tetragonal TiIn [P4/mmm, #123] by r2SCAN+rVV10 => mean atomic volume 18.9 Å³/atom
tetragonal Rh2HfAl [I4/mmm, #139], (1 1 2) facet by the study of adsorption in HSE06 (starting from r2SCAN's structures) => HSE06-calculated hydrogen adsorption energy ΔE_H -0.68 eV, HSE06-calculated sulfur adsorption energy ΔE_S -1.951 eV, difference in adsorption energies (H minus S) at the HSE06 level 1.27 eV
monoclinic Zn15RuO12S4 [Cm, #8] by hybrid DFT (HSE06) => computed bandgap 1.12 eV
monoclinic C6H12O [Pc, #7] by r2SCAN+rVV10 => mean atomic volume 7.4 Å³/atom [experiment: volume 7.78 Å³/atom (2 K, diffraction)]